First-principles data

NaSbO2(OH)2 [P21/c] | r2SCAN+rVV10 | bulk elastic modulus: 80 GPa
Ba<sub>3</sub>SbTe [P3m1] | r2SCAN+rVV10 | bulk elastic modulus: 11 GPa
BaGe2O5 [Cmce] | r²SCAN | bulk elastic modulus: 113 GPa
W7Tc5Zn2Si22 [Cmmm] | r²SCAN | bulk elastic modulus: 228 GPa
LiMg4CoF12 [P21212] | r²SCAN | bulk elastic modulus: 91 GPa
Ti<sub>3</sub>W<sub>4</sub>C<sub>7</sub> [P6<sub>3</sub>/mmc] | r²SCAN | bulk elastic modulus: 343 GPa
Sr<sub>2</sub>AuO<sub>3</sub> [C2/m] | r²SCAN | bulk elastic modulus: 89 GPa
Ba<sub>2</sub>La<sub>2</sub>Sb<sub>3</sub> [I2<sub>1</sub>3] | r2SCAN+rVV10 | bulk elastic modulus: 44 GPa
Cu<sub>2</sub>Ti<sub>5</sub>O<sub>11</sub> [P-1] | r2SCAN+U | bulk elastic modulus: 67 GPa
Pb<sub>4</sub>La<sub>2</sub>O<sub>7</sub> [C2/m] | r²SCAN | bulk elastic modulus: 28 GPa
Li<sub>2</sub>Al<sub>2</sub>Ta<sub>2</sub>O<sub>9</sub> [P-3c1] | r²SCAN | bulk elastic modulus: 121 GPa
β-cuprous iodide [P-3m1] | r²SCAN | bulk elastic modulus: 17 GPa [experimental value: CuI (F-43m): bulk modulus 36.6 GPa (powder, high-pressure neutron diffraction)]
AuRhS<sub>2</sub> [P6<sub>3</sub>/mmc] | r2SCAN+rVV10 | bulk elastic modulus: 121 GPa
Ca<sub>9</sub>(HTe)(OH)<sub>17</sub> [Cm] | r2SCAN+rVV10 | bulk elastic modulus: 25 GPa
Sc5Ir4Ga [P4/m] | r²SCAN | bulk elastic modulus: 156 GPa
Sc4Hf2C4NBr [P-3m1] | r²SCAN | bulk elastic modulus: 148 GPa